formula  space group  system  method  remark  result  experimental value
barium gold telluride BaAu2Te2  I4/mmm  -  TM  -  formation enthalpy -0.61 eV per atom  -
Mg2TeF2  I4/mmm  -  PET-MAD-S 1.6 (machine-learned potential)  without LO-TO splitting  highest-frequency Γ mode without LO–TO splitting 357 cm-1  -
RbLi2SbBr6  R-3  -  MS2  -  orientationally averaged effective hole mass (harmonic average) 3.111 m_e  -
InGaO3 II  -  uniaxial strain ∥ [11-20]: -0.75%  r2SCAN+D4  -  volume 11.4 Å³ per atom  unstrained InGaO3 (P63/mmc): volume 11.42 Å³/atom (diffraction)
TiCuCoAl  F-43m  -  PBEsol  -  c44 102.1 GPa; Voigt-Reuss-Hill Poisson ratio ν_VRH 0.324; v_L (polycrystal) 6.379 km s⁻¹; polycrystalline transverse sound velocity 3.252 km s⁻¹; Debye temperature (elastic) 466.7 K  -
silver indium antimonide AgInSb  Ima2  -  PET-OMAD-S (machine-learned potential)  without LO-TO splitting  highest-frequency Γ mode without LO–TO splitting 166 cm-1  -
calcium silver oxide CaAg2O4  I41/a  -  WC  -  volume 12.6 Å³ per atom  -
barium strontium cadmium antimonide BaSr3Cd2Sb4  Cm  -  PBEsol  -  v_L (polycrystal) 3.300 km s⁻¹; polycrystalline transverse sound velocity 1.847 km s⁻¹; Debye temperature (elastic) 189.1 K  -
titanium platinum silicide TiPtSi  F-43m  external pressure of 12 GPa  r2SCAN  -  volume 15.9 Å³ per atom  -
CsRbZn2P2  P-3m1  -  TASK  -  theoretical minimum direct energy gap 2.400 eV  -
SrCO3 (strontium carbonate)  Imm2  -  PBEsol  -  bulk modulus K 63 GPa  SrCO3 (strontianite (aragonite type), Pnma): bulk modulus 59 GPa (single crystal, 298 K, adiabatic, aggregate from single-crystal stiffnesses, Brillouin spectroscopy)
Sr3Zn4  Immm  -  r2SCAN  -  density of states within about 0.2 eV of the Fermi energy 0.832 states/eV per atom  -
barium arsenide BaAs  C2/m  -  SG4  -  formation enthalpy -1.01 eV per atom  -
SrCdAsI  R-3m  (0001)-plane biaxial strain: +1%  r2SCAN+D3(BJ)  -  lowest zone-centre optic mode frequency (negative when imaginary) 28.78 cm-1  -
intermetallic Pt2NiIn  P4/mmm  -  HSE06  -  bulk modulus K 189 GPa  -
indium thallium aluminum antimonide In2TlAl2Sb5  Imm2  -  LDA  without LO-TO splitting  highest-frequency Γ mode without LO–TO splitting 312 cm-1  -
RhTeS2  C2/m  +0.8% biaxial strain in the (001) plane  HSE06  -  lowest zone-centre optic mode frequency (negative when imaginary) 20.41 cm-1  -
Hg2ZnSeTe2  Imm2  external pressure of 3 GPa  HSE06  -  theoretical minimum direct energy gap 0.498 eV  -
intermetallic Au4AgSn3  Pmm2  -  PET-OMat-S (machine-learned potential)  -  arithmetic mean of the Voigt and Reuss shear moduli 11.36 GPa; E_Hill 32.44 GPa; Voigt-Reuss-Hill Poisson ratio ν_VRH 0.428; v_L (polycrystal) 2.831 km s⁻¹; polycrystalline transverse sound velocity 1.005 km s⁻¹; Debye temperature (elastic) 119.4 K  -
NbAs2 (niobium diarsenide)  C2/m  -  r2SCAN  without LO-TO splitting  highest-frequency Γ mode without LO–TO splitting 289 cm-1  highest zone-centre phonon 300 cm⁻¹ (monoclinic, single crystal, 10 K, polarized Raman scattering)
intermetallic CoRu7  Fm-3m  -  PET-OMat-S (machine-learned potential)  -  bulk modulus K 282 GPa  -
sodium copper aluminum oxide NaCuAl2O4  R-3m  superlattice period 1 + 1  r2SCAN  -  theoretical E_gap 1.63 eV  -
intermetallic ZrRhAl2  Cmcm  -  r2SCAN  -  EPC constant λ 0.476; electron MFP at 300 K 4.824 nm  -
intermetallic TaCoAl  Imma  -  HSE06  -  volume 13.6 Å³ per atom  -